Calculated properties

Within r2SCAN, harmonic, B₄CaMn (space group Pbam, no. 55) is found to have a frequency of the lowest-lying optic mode at the Brillouin-zone centre (r²SCAN, imaginary taken as negative) of 159 1/cm, a highest optical phonon frequency at the Gamma point calculated with r2SCAN without LO/TO splitting of 907 1/cm, a minimum r2SCAN phonon frequency at cell-doubling zone-boundary points (negative if imaginary) of 94 1/cm, a phonon ω_min (r2SCAN, negative if imaginary, else 0) of 0 1/cm, an upper limit of the r2SCAN phonon spectrum of 907 1/cm and an average phonon frequency ⟨ω⟩ calculated with r2SCAN of 496 1/cm.

Within r2SCAN, harmonic, C₅TaV₄ (space group I4/m, no. 87) is found to have a frequency of the lowest-lying optic mode at the Brillouin-zone centre (r²SCAN, imaginary taken as negative) of 187 1/cm, a highest optical phonon frequency at the Gamma point calculated with r2SCAN without LO/TO splitting of 736 1/cm, a minimum r2SCAN phonon frequency at cell-doubling zone-boundary points (negative if imaginary) of -76 1/cm, a phonon ω_min (r2SCAN, negative if imaginary, else 0) of -76 1/cm and an upper limit of the r2SCAN phonon spectrum of 838 1/cm.

Within r2SCAN, harmonic, Fe₁₆MnSi₈Ti₇ (space group Fm3̄m, no. 225) is found to have a frequency of the lowest-lying optic mode at the Brillouin-zone centre (r²SCAN, imaginary taken as negative) of 195 1/cm, a highest optical phonon frequency at the Gamma point calculated with r2SCAN without LO/TO splitting of 456 1/cm, a minimum r2SCAN phonon frequency at cell-doubling zone-boundary points (negative if imaginary) of 118 1/cm, a phonon ω_min (r2SCAN, negative if imaginary, else 0) of 0 1/cm, an upper limit of the r2SCAN phonon spectrum of 456 1/cm and an average phonon frequency ⟨ω⟩ calculated with r2SCAN of 292 1/cm.

KNa₈O₃S₉V₃ (space group Cmc2₁, no. 36) was studied in r2SCAN, harmonic, where its frequency of the lowest-lying optic mode at the Brillouin-zone centre (r²SCAN, imaginary taken as negative) equals 25 1/cm, its highest optical phonon frequency at the Gamma point calculated with r2SCAN without LO/TO splitting equals 920 1/cm, its minimum r2SCAN phonon frequency at cell-doubling zone-boundary points (negative if imaginary) equals 21 1/cm, its phonon ω_min (r2SCAN, negative if imaginary, else 0) equals 0 1/cm, its upper limit of the r2SCAN phonon spectrum equals 920 1/cm and its average phonon frequency ⟨ω⟩ calculated with r2SCAN equals 230 1/cm.

Within r2SCAN, harmonic, Cs₂F₆LiSc (space group Fm3̄m, no. 225) (element: Li) is found to have a frequency of the lowest-lying optic mode at the Brillouin-zone centre (r²SCAN, imaginary taken as negative) of -20 1/cm, a highest optical phonon frequency at the Gamma point calculated with r2SCAN without LO/TO splitting of 459 1/cm, a minimum r2SCAN phonon frequency at cell-doubling zone-boundary points (negative if imaginary) of -100 1/cm, a phonon ω_min (r2SCAN, negative if imaginary, else 0) of -100 1/cm and an upper limit of the r2SCAN phonon spectrum of 497 1/cm.

alpha-N₅P₃ (space group C2/c, no. 15) was studied in r2SCAN, harmonic, where its frequency of the lowest-lying optic mode at the Brillouin-zone centre (r²SCAN, imaginary taken as negative) equals 58 1/cm, its highest optical phonon frequency at the Gamma point calculated with r2SCAN without LO/TO splitting equals 1406 1/cm, its minimum r2SCAN phonon frequency at cell-doubling zone-boundary points (negative if imaginary) equals 50 1/cm, its phonon ω_min (r2SCAN, negative if imaginary, else 0) equals 0 1/cm, its upper limit of the r2SCAN phonon spectrum equals 1537 1/cm and its average phonon frequency ⟨ω⟩ calculated with r2SCAN equals 640 1/cm.

Within r2SCAN+rVV10, harmonic, Ag₄CuI₅ (space group I4̄, no. 82) (element: Ag) is found to have a frequency of the lowest-lying optic mode at the Brillouin-zone centre (r²SCAN, imaginary taken as negative) of 22 1/cm, a highest optical phonon frequency at the Gamma point calculated with r2SCAN without LO/TO splitting of 142 1/cm, a minimum r2SCAN phonon frequency at cell-doubling zone-boundary points (negative if imaginary) of 15 1/cm, a phonon ω_min (r2SCAN, negative if imaginary, else 0) of 0 1/cm, an upper limit of the r2SCAN phonon spectrum of 145 1/cm and an average phonon frequency ⟨ω⟩ calculated with r2SCAN of 82 1/cm.

MnPd8 (space group I4/mmm) was studied in r2SCAN, harmonic, where its frequency of the lowest-lying optic mode at the Brillouin-zone centre (r²SCAN, imaginary taken as negative) equals 119 1/cm, its highest optical phonon frequency at the Gamma point calculated with r2SCAN without LO/TO splitting equals 202 1/cm, its minimum r2SCAN phonon frequency at cell-doubling zone-boundary points (negative if imaginary) equals 64 1/cm, its phonon ω_min (r2SCAN, negative if imaginary, else 0) equals 0 1/cm, its upper limit of the r2SCAN phonon spectrum equals 224 1/cm and its average phonon frequency ⟨ω⟩ calculated with r2SCAN equals 147 1/cm.

Within r2SCAN, harmonic, delafossite CoCuO₂ (element: Cu) is found to have a frequency of the lowest-lying optic mode at the Brillouin-zone centre (r²SCAN, imaginary taken as negative) of 145 1/cm, a highest optical phonon frequency at the Gamma point calculated with r2SCAN without LO/TO splitting of 721 1/cm, a minimum r2SCAN phonon frequency at cell-doubling zone-boundary points (negative if imaginary) of 60 1/cm, a phonon ω_min (r2SCAN, negative if imaginary, else 0) of 0 1/cm, an upper limit of the r2SCAN phonon spectrum of 743 1/cm and an average phonon frequency ⟨ω⟩ calculated with r2SCAN of 411 1/cm.

Fe₁₅Si₉Ti₄V₄ (space group F4̄3m, no. 216) was studied in r2SCAN, harmonic, where its frequency of the lowest-lying optic mode at the Brillouin-zone centre (r²SCAN, imaginary taken as negative) equals 120 1/cm, its highest optical phonon frequency at the Gamma point calculated with r2SCAN without LO/TO splitting equals 418 1/cm, its minimum r2SCAN phonon frequency at cell-doubling zone-boundary points (negative if imaginary) equals 81 1/cm, its phonon ω_min (r2SCAN, negative if imaginary, else 0) equals 0 1/cm, its upper limit of the r2SCAN phonon spectrum equals 428 1/cm and its average phonon frequency ⟨ω⟩ calculated with r2SCAN equals 261 1/cm.

Hf2TiTaAl3 (space group P6mm) was studied in r2SCAN, harmonic, where its frequency of the lowest-lying optic mode at the Brillouin-zone centre (r²SCAN, imaginary taken as negative) equals 109 1/cm, its highest optical phonon frequency at the Gamma point calculated with r2SCAN without LO/TO splitting equals 475 1/cm, its minimum r2SCAN phonon frequency at cell-doubling zone-boundary points (negative if imaginary) equals 81 1/cm, its phonon ω_min (r2SCAN, negative if imaginary, else 0) equals 0 1/cm, its upper limit of the r2SCAN phonon spectrum equals 475 1/cm and its average phonon frequency ⟨ω⟩ calculated with r2SCAN equals 211 1/cm.

Be₄C₃Mo (space group P6₃/mmc, no. 194) (element: Mo) was studied in r2SCAN, harmonic, where its frequency of the lowest-lying optic mode at the Brillouin-zone centre (r²SCAN, imaginary taken as negative) equals 127 1/cm, its highest optical phonon frequency at the Gamma point calculated with r2SCAN without LO/TO splitting equals 871 1/cm, its minimum r2SCAN phonon frequency at cell-doubling zone-boundary points (negative if imaginary) equals 81 1/cm, its phonon ω_min (r2SCAN, negative if imaginary, else 0) equals 0 1/cm, its upper limit of the r2SCAN phonon spectrum equals 939 1/cm and its average phonon frequency ⟨ω⟩ calculated with r2SCAN equals 585 1/cm.

Within r2SCAN, harmonic, NaCl-type CaSe is found to have a frequency of the lowest-lying optic mode at the Brillouin-zone centre (r²SCAN, imaginary taken as negative) of 180 1/cm, a highest optical phonon frequency at the Gamma point calculated with r2SCAN without LO/TO splitting of 180 1/cm, a minimum r2SCAN phonon frequency at cell-doubling zone-boundary points (negative if imaginary) of 86 1/cm, a phonon ω_min (r2SCAN, negative if imaginary, else 0) of 0 1/cm, an upper limit of the r2SCAN phonon spectrum of 265 1/cm and an average phonon frequency ⟨ω⟩ calculated with r2SCAN of 152 1/cm. In experiments on it, the highest zone-centre phonon is 168 cm⁻¹ (single crystal, infrared reflection).

Within r2SCAN, harmonic, BaF₂₄Ga₃K₃Mg₈ (space group Pm3̄m, no. 221) (element: Ga) is found to have a frequency of the lowest-lying optic mode at the Brillouin-zone centre (r²SCAN, imaginary taken as negative) of 11 1/cm, a highest optical phonon frequency at the Gamma point calculated with r2SCAN without LO/TO splitting of 514 1/cm, a minimum r2SCAN phonon frequency at cell-doubling zone-boundary points (negative if imaginary) of -9 1/cm and an upper limit of the r2SCAN phonon spectrum of 562 1/cm.

WOs3 (space group P63/mmc) was studied in r2SCAN, harmonic, where its frequency of the lowest-lying optic mode at the Brillouin-zone centre (r²SCAN, imaginary taken as negative) equals 105 1/cm, its highest optical phonon frequency at the Gamma point calculated with r2SCAN without LO/TO splitting equals 202 1/cm, its minimum r2SCAN phonon frequency at cell-doubling zone-boundary points (negative if imaginary) equals 94 1/cm, its phonon ω_min (r2SCAN, negative if imaginary, else 0) equals 0 1/cm, its upper limit of the r2SCAN phonon spectrum equals 213 1/cm and its average phonon frequency ⟨ω⟩ calculated with r2SCAN equals 154 1/cm.

Within r2SCAN, harmonic, HSiY (space group Cmcm, no. 63) is found to have a frequency of the lowest-lying optic mode at the Brillouin-zone centre (r²SCAN, imaginary taken as negative) of 140 1/cm, a highest optical phonon frequency at the Gamma point calculated with r2SCAN without LO/TO splitting of 909 1/cm, a minimum r2SCAN phonon frequency at cell-doubling zone-boundary points (negative if imaginary) of 98 1/cm, a phonon ω_min (r2SCAN, negative if imaginary, else 0) of 0 1/cm, an upper limit of the r2SCAN phonon spectrum of 977 1/cm and an average phonon frequency ⟨ω⟩ calculated with r2SCAN of 450 1/cm.